We ran vdW-DF-C09 on LiBiS$_{2}$ in Amm2, no. 38 and found that its cell volume per atom is 22.4 A^3/atom. When cubic RuTe$_{2}$ (ε$_{biax}$ = +3% in the (001) plane) is calculated with DFT-PBE, the cell volume per atom is 23.6 A^3/atom. Experimentally, unstrained RuTe2 (Pa-3) has a volume of 21.75 Å³/atom (diffraction). We ran DFT-PBEsol on B2 AlRu and found that its cell volume per atom is 13.2 A^3/atom. When it is measured, the volume is 13.39 Å³/atom (diffraction). We ran rev-vdW-DF2 on W2Mo2SeTe7 in P3m1 (+2% biaxial strain in the (0001) plane) and found that its cell volume per atom is 25.7 A^3/atom. We ran DFT-PBEsol on YSc$_{4}$N$_{5}$ in R$\bar{3}$m, no. 166 (ε$_{biax}$ = +1.6% in the (10$\bar{1}$0) plane) and found that its cell volume per atom is 12.0 A^3/atom. When KNiPS$_{4}$ in P4$_{2}$/mnm, no. 136 (ε$_{biax}$ = +2% in the (001) plane) is calculated with DFT-r2SCAN, the cell volume per atom is 27.2 A^3/atom. We ran vdW-DF-cx on villiaumite (NaF) (-1% [110] uniaxial strain) and found that its cell volume per atom is 13.0 A^3/atom. In the lab, unstrained NaF (Fm-3m) shows a volume of 12.49 Å³/atom (341 K, diffraction). We ran DFT (LDA) on AsRuO3 in R3m and found that its cell volume per atom is 12.5 A^3/atom. When MgHg$_{2}$ZnO$_{4}$ in Pmmm, no. 47 (P = 16 GPa) is calculated with DFT-r2SCAN, the cell volume per atom is 11.5 A^3/atom. We ran DFT-PBE on RuCo$_{2}$NiSi$_{8}$ in R3m, no. 160 (ε$_{biax}$ = +1% in the (10$\bar{1}$0) plane) and found that its cell volume per atom is 13.6 A^3/atom. We ran DFT-PBEsol on GaSbP$_{2}$ in P$\bar{4}$m2, no. 115 and found that its cell volume per atom is 24.2 A^3/atom. We ran DFT-PBEsol on TiTa$_{2}$NbO$_{8}$ in Immm, no. 71 (+3% [100] uniaxial strain) and found that its cell volume per atom is 11.5 A^3/atom. When m-HfO$_{2}$ (+1.5% [100] uniaxial strain) is calculated with DFT-PBE, the cell volume per atom is 11.9 A^3/atom. Experimentally, unstrained HfO2 (P21/c) has a volume of 11.53 Å³/atom (diffraction). When MgSc$_{2}$Ga$_{2}$ in P4/mbm, no. 127 (ε$_{biax}$ = +1.5% in the (001) plane) is calculated with DFT-PBEsol, the cell volume per atom is 19.5 A^3/atom. Experiment gives unstrained MgSc2Ga2 (P4/mbm) a volume of 20.07 Å³/atom (293 K, diffraction). We ran non-SCC DFTB (tight binding) on SiC in Amm2, no. 38 (ε$_{biax}$ = +3% in the (001) plane) and found that its cell volume per atom is 11.8 A^3/atom. Measurements on unstrained SiC (27-layer polytype, R3m) find a volume of 10.34 Å³/atom (diffraction). When ZrSiCSn in P3m1, no. 156 is calculated with PET-MAD-S 1.6 (machine-learned potential), the cell volume per atom is 18.5 A^3/atom. We ran DFT-PBEsol on TiO in P6$_{3}$/mmc, no. 194 and found that its cell volume per atom is 9.4 A^3/atom. Experiment gives TiO (Fm-3m) a volume of 9.89 Å³/atom (diffraction). When CrFe$_{4}$B$_{2}$Si in I4/mcm, no. 140 (P = 2.5 GPa) is calculated with MACE-MPA-0 (machine-learned potential), the cell volume per atom is 9.5 A^3/atom. We ran DFT-PBEsol on K2RbBiCl6 in Fm-3m (at 4.5 GPa) and found that its cell volume per atom is 31.2 A^3/atom. When n = 2 Ruddlesden–Popper Sr$_{3}$Ti$_{2}$O$_{7}$ (-1.6% [110] uniaxial strain) is calculated with PET-OMat-S (machine-learned potential), the cell volume per atom is 13.1 A^3/atom. In the lab, unstrained Sr3Ti2O7 (I4/mmm) shows a volume of 12.92 Å³/atom (diffraction). When NaNbO3 in Pm-3m is calculated with PW91, the cell volume per atom is 12.6 A^3/atom. Experiment gives NaNbO3 (Pm-3m) a volume of 12.24 Å³/atom (diffraction). We ran DFT-r2SCAN on Ir2Ni6GeSi7 in Pm and found that its cell volume per atom is 12.8 A^3/atom. When Hf2NbCN2 in Imm2 is calculated with LAK, the cell volume per atom is 11.8 A^3/atom. We ran DFT-PBE on In$_{5}$GaAs$_{6}$ in Pm, no. 6 (ε$_{biax}$ = -1.5% in the (010) plane) and found that its cell volume per atom is 28.0 A^3/atom. When double perovskite Ba$_{2}$InNbO$_{6}$ is calculated with rev-vdW-DF2, the cell volume per atom is 14.7 A^3/atom. When L12 AuCu$_{3}$ in Pm$\bar{3}$m, no. 221 is calculated with DFT-r2SCAN, the cell volume per atom is 13.0 A^3/atom. Experimentally, it has a volume of 13.08 Å³/atom (diffraction). When W$_{2}$CrAlN$_{2}$ in P4mm, no. 99 (ε$_{biax}$ = -1% in the (001) plane) is calculated with SevenNet-0 (machine-learned potential) (remark: doubtful: it relaxed to a cell whose proportions differ from the given one's by over 8%), the cell volume per atom is 10.6 A^3/atom. When SnC5Si2 in Cm is calculated with GFN1-xTB (tight binding) (remark: doubtful: it relaxed to a cell whose proportions differ from the given one's by over 8%), the cell volume per atom is 10.6 A^3/atom. When SnSiO4 in P-3m1 is calculated with SevenNet-l3i5 (machine-learned potential), the cell volume per atom is 22.3 A^3/atom. When MnVP2 in Pmn21 (-2% uniaxial strain along [100]) is calculated with PET-MAD-S 1.6 (machine-learned potential), the cell volume per atom is 12.0 A^3/atom. When TiRh in R$\bar{3}$m, no. 166 is calculated with DFT-PBEsol, the cell volume per atom is 14.9 A^3/atom. In the lab, TiRh (P4/mmm) shows a volume of 14.60 Å³/atom (diffraction). When Cs$_{2}$RbF$_{3}$ in I4/mmm, no. 139 is calculated with SevenNet-l3i5 (machine-learned potential), the cell volume per atom is 27.2 A^3/atom.